DFT results

tetragonal Ga2AlN3 [No. 119] by HSE06+BSE -> RI at 589 nm (incl. excitons) 2.339
SbSeCl [C2/m], +3% biaxial strain in the (100) plane by HSE06+D3 -> cell volume per atom 29.3 Å3/atom
rhombohedral AgTlSe2 [No. 166], +1.2% biaxial strain in the (11-20) plane by GGA-PBEsol -> cell volume per atom 22.8 Å3/atom [expt.: unstrained AgTlSe2 (P-31m): volume 28.01 Å³/atom (diffraction)]
HfW2NbSi4 [Pm] by GGA-PBEsol -> cell volume per atom 15.0 Å3/atom